DFT results

| crystal | symmetry | case | functional | remark | result | experiment |
|---|---|---|---|---|---|---|
| A15 V₃Ge | Pm-3n, cubic | - | GGA-PBEsol | - | D(E) averaged from about 0.2 eV below to about 0.2 eV above EF 1.483 states/eV per atom | - |
| HfWC2 | P-3m1 | - | DFT-LDA | - | D(E) averaged from about 0.2 eV below to about 0.2 eV above EF 0.423 states/eV per atom; Fermi velocity averaged over the Fermi surface 3.902 10⁵ m/s | - |
| ScAuGe | P6₃mc, hexagonal | under an applied pressure of 2.5 GPa | r²SCAN | doubtful | D(E) averaged from about 0.2 eV below to about 0.2 eV above EF 0.136 states/eV per atom | - |
| delta-TiH2 | Fm-3m | -3% biaxial strain in the (001) plane | GGA-PBEsol | - | D(E) averaged from about 0.2 eV below to about 0.2 eV above EF 0.376 states/eV per atom; Fermi velocity averaged over the Fermi surface 2.496 10⁵ m/s; unscreened plasma energy averaged over polarisation directions 3.103 eV; ħω_p,ab 3.228 eV; ħω_p,c 2.837 eV; ρ × λ (directional average) 15.39 10⁻¹⁶ Ω m² | - |
| HfZrTi2N4 | P4/mmm | - | GGA-PBE | - | D(E) averaged from about 0.2 eV below to about 0.2 eV above EF 0.413 states/eV per atom | - |
| Hf₂CN | R-3m, rhombohedral | - | GGA-PBEsol | - | D(E) averaged from about 0.2 eV below to about 0.2 eV above EF 0.226 states/eV per atom; Fermi velocity averaged over the Fermi surface 9.048 10⁵ m/s; unscreened plasma energy averaged over polarisation directions 6.872 eV; ħω_p,ab 6.937 eV; ħω_p,c 6.741 eV; ρ × λ (directional average) 10.22 10⁻¹⁶ Ω m² | - |
| C15 Laves phase BaPd₂ | - | - | LDA (VWN) | - | D(E) averaged from about 0.2 eV below to about 0.2 eV above EF 0.258 states/eV per atom | - |
| copper | Fm-3m, cubic | uniaxially strained by +3% along [111] | GGA-PBE | - | D(E) averaged from about 0.2 eV below to about 0.2 eV above EF 0.294 states/eV per atom; Fermi velocity averaged over the Fermi surface 11.23 10⁵ m/s; unscreened plasma energy averaged over polarisation directions 9.023 eV; ħω_p,ab 9.044 eV; ħω_p,c 8.980 eV; ρ × λ (directional average) 6.830 10⁻¹⁶ Ω m² | unstrained Cu (Fm-3m): plasma energy = 8.8 eV (Drude fit to optical data), plasma energy = 8.9 eV, plasma energy = 8.7 eV (Drude fit with constant interband permittivity) |
| Nb₃Sb | Pm-3n, cubic | uniaxially strained by -1.2% along [001] | r²SCAN | doubtful | D(E) averaged from about 0.2 eV below to about 0.2 eV above EF 0.429 states/eV per atom | - |
| Ti₂CS | P6₃/mmc, hexagonal | - | DFT-LDA | - | D(E) averaged from about 0.2 eV below to about 0.2 eV above EF 0.242 states/eV per atom | - |
| Hf₃MoN₄ | P-6m2, hexagonal | keeping the Hf₃ZrN₄ lattice | GGA-PBEsol | - | D(E) averaged from about 0.2 eV below to about 0.2 eV above EF 0.581 states/eV per atom | - |
| ordered SbP₁.₅As₀.₅Al | P3m1, trigonal | - | LAK | - | D(E) averaged from about 0.2 eV below to about 0.2 eV above EF 0.366 states/eV per atom | - |
| technetium | Fm-3m, cubic | - | LDA (VWN)+SOC | - | D(E) averaged from about 0.2 eV below to about 0.2 eV above EF 1.079 states/eV per atom; Fermi velocity averaged over the Fermi surface 7.021 10⁵ m/s | - |
| Pt₂Al₃ | P-3m1, trigonal | +3% (0001) biaxial strain, out-of-plane dimension fixed | PW91 | - | D(E) averaged from about 0.2 eV below to about 0.2 eV above EF 0.192 states/eV per atom; strain energy 28.95 meV atom⁻¹; half-trace of the in-plane stress tensor (compression negative) 8.844 GPa | - |
| LiCu2Al | Fm-3m | - | r²SCAN | - | D(E) averaged from about 0.2 eV below to about 0.2 eV above EF 0.263 states/eV per atom; Fermi velocity averaged over the Fermi surface 11.55 10⁵ m/s | - |
| B2 AuZn | Pm-3m, cubic | - | WC | - | D(E) averaged from about 0.2 eV below to about 0.2 eV above EF 0.229 states/eV per atom | - |
| PtCu | Pmmn, orthorhombic | - | WC | - | D(E) averaged from about 0.2 eV below to about 0.2 eV above EF 0.812 states/eV per atom; Fermi velocity averaged over the Fermi surface 3.688 10⁵ m/s | - |
| SrAl₄ | I4/mmm, tetragonal | - | WC | doubtful | D(E) averaged from about 0.2 eV below to about 0.2 eV above EF 0.241 states/eV per atom | - |
| Al | Fm-3m | +1% biaxial strain in the (110) plane | GGA-PBE | - | D(E) averaged from about 0.2 eV below to about 0.2 eV above EF 0.405 states/eV per atom; Fermi velocity averaged over the Fermi surface 14.43 10⁵ m/s; unscreened plasma energy averaged over polarisation directions 12.40 eV; ρ × λ (directional average) 5.075 10⁻¹⁶ Ω m² | unstrained Al (Fm-3m): plasma energy = 14.76 eV (Drude parameter), product of resistivity and mean free path = 7.6 10⁻¹⁶ Ω m² (single crystal, by Fuchs' model, residual resistivity against thickness) |
| bcc elemental rubidium | - | under an applied pressure of 8 GPa | GGA-PBEsol | - | D(E) averaged from about 0.2 eV below to about 0.2 eV above EF 0.975 states/eV per atom; Fermi velocity averaged over the Fermi surface 5.275 10⁵ m/s; single-crystal elastic constant C11 22.51 GPa; single-crystal elastic constant C12 22.92 GPa; single-crystal elastic constant C44 7.80 GPa | Rb (Im-3m) at ambient pressure: C11 = 3.42 GPa (6 K); Rb (bcc, Im-3m) at ambient pressure: C12 = 2.5 GPa (298 K), C44 = 1.7 GPa (298 K) |
| NaAu | Fd-3m | - | GGA-PBEsol | - | D(E) averaged from about 0.2 eV below to about 0.2 eV above EF 0.311 states/eV per atom; Fermi velocity averaged over the Fermi surface 7.490 10⁵ m/s; unscreened plasma energy averaged over polarisation directions 5.342 eV; ρ × λ (directional average) 15.54 10⁻¹⁶ Ω m² | - |
| rock-salt boron monophosphide | - | - | GGA-PBE | - | D(E) averaged from about 0.2 eV below to about 0.2 eV above EF 0.380 states/eV per atom; Fermi velocity averaged over the Fermi surface 11.02 10⁵ m/s | - |
| WRuN | P4/nmm, tetragonal | - | DFT-LDA | - | D(E) averaged from about 0.2 eV below to about 0.2 eV above EF 0.666 states/eV per atom | - |
| hcp Re | P63/mmc | +1.2% biaxial strain in the (0001) plane | GGA-PBE | - | D(E) averaged from about 0.2 eV below to about 0.2 eV above EF 0.877 states/eV per atom; Fermi velocity averaged over the Fermi surface 4.583 10⁵ m/s; strain energy 9.578 meV atom⁻¹; half-trace of the in-plane stress tensor (compression negative) 7.971 GPa | - |